{"compound": "PbPdBaSi2", "space_group": "I4mm, no. 107", "method": "HSE06 hybrid DFT", "frequency of the lowest Γ-point optical mode (negative values denote imaginary frequencies) [cm^-1]": 62.82}
{"compound": "potassium pentafluoroaluminate", "space_group": "P4/mmm, no. 123", "experiment": "volume 16.45 Å³/atom (diffraction)", "method": "DFT (PBEsol)", "volume [Å3/atom]": 16}